| Compound | Symmetry | Case | Theory | Result | measured |
|---|---|---|---|---|---|
| TiV2NbO8 | P2/m | - | LDA | mean density of states in a window of roughly ±0.4 eV centred on E_F 0.554 states/eV per atom; DOS spin polarization near E_F 74.60 %; highest spin magnetic moment among all atomic sites 1.109 μ_B | - |
| EuAg | Pnma | - | N12 | mean density of states in a window of roughly ±0.4 eV centred on E_F 2.151 states/eV per atom; DOS spin polarization near E_F 75.14 %; highest spin magnetic moment among all atomic sites 6.688 μ_B | - |
| ilmenite NiTiO3 | R-3 | +1% uniaxial strain along [0001] | r2SCAN | total magnetic moment per atom 0.40 μB per atom | unstrained NiTiO3 (R-3): saturation moment per atom = 0.446 μB (in a saturating field, 1.5 K, pulsed-field magnetisation) |
| ordered Ba0.5Ca0.5SrZnBi2 | Cm | under biaxial strain of +1.5% in the (001) plane | r2SCAN | cell length a 18.03 angstrom; cell parameter along the b axis 4.847 angstrom; c-axis length 7.910 angstrom; ρ 6.348 g/cm³; mean distance to the closest neighbouring atom 3.059 angstrom; minimum first-shell coordination distance d_min of Ca 3.184 angstrom | - |